Computed values

trigonal Sr3ZrTi2O9 in P-3m1; rigid-ion Morse (force field) (remark: without LO-TO splitting); ω_max(Γ): 899 cm^-1
orthorhombic Li8TiGeO8 in Amm2, at the lattice parameters of Li8SiGeO8; PBEsol+U; computed band gap E_g: 4.57 eV
tetragonal SnSi3 in P-4m2, biaxial ε_∥ = -3%, (001) plane; LDA; minimum optical phonon frequency ω_min at the Γ point (imaginary modes negative): 88.31 cm^-1
trigonal In2PSb in P3m1; MACE-MPA-0 (machine-learned potential); elastic stiffness c44: 17.94 GPa; Poisson's ratio from the Hill-averaged bulk and shear moduli: 0.325; Vickers hardness (empirical model): 2.974 GPa; v_L (polycrystal): 3.861 km/s; transverse wave speed c_T in a polycrystalline solid: 1.966 km/s; Debye temperature Θ_D from the average sound velocity: 208.4 K
cubic YMg in Pm-3m, at the lattice parameters of YZn; PBE; bulk modulus B_0: 74 GPa
rhombohedral Pb3HgSe4 in R-3m; PET-OMat-S (machine-learned potential); formation energy: -0.42 eV/atom
tetragonal Cu2FeSnS4 in I-42m, +4.5% axial strain along [110] at fixed cross-section; PBE; mean distance to the closest neighbouring atom: 2.359 angstrom; min. S–1NN distance: 2.325 angstrom; longest S bond length in the first coordination shell: 2.564 angstrom
rhombohedral C in R-3m, biaxial ε_∥ = -1%, (0001) plane; GFN1-xTB (tight binding); average volume per atom: 8.4 Å^3/atom; vs observed: unstrained C (Fd-3m): volume = 5.67 Å³/atom (293 K, diffraction)
AuMg3 in P63/mmc; r2SCAN+D4 (remark: doubtful: it includes the strain energy of another functional's geometry); formation energy: -0.37 eV/atom
orthorhombic CrPt2B3 in Amm2, at the lattice parameters of CrNi2B3; PBE; mean density of states in a window of roughly ±0.4 eV centred on E_F: 0.445 states/eV per atom
tetragonal Al4Sb3Bi in P-4m2, at the lattice parameters of Ga4Sb3Bi; PBE; mean distance to the closest neighbouring atom: 2.712 angstrom; mean distance d_avg of the 4 nearest atoms from the Al site: 2.718 angstrom
monoclinic TlAlH4 in C2/c; PBE; hole effective mass (harmonic mean over directions): 0.501 m0; relative energy E_rel (reference: I4/mcm structure): -17.03 meV/atom